{"formula": "Ca₂CoSi₂O₇", "sg": "P4̄2₁m", "xc": "r²SCAN+U, with HSE06's ε∞", "static dielectric constant": 11.2, "measured": "static permittivity = 9 (along c, two-terminal capacitance at 1 MHz)"}
{"formula": "BaGdZn₂Ge₂", "sg": "P6₃/mmc", "xc": "r2SCAN", "ρ [g cm⁻³]": 6.59, "signed distance to the hull of all other phases (positive above) [meV atom⁻¹]": 8, "E_coh per atom [eV per atom]": 3.45, "total DOS at the Fermi energy [per eV per atom]": 0.24}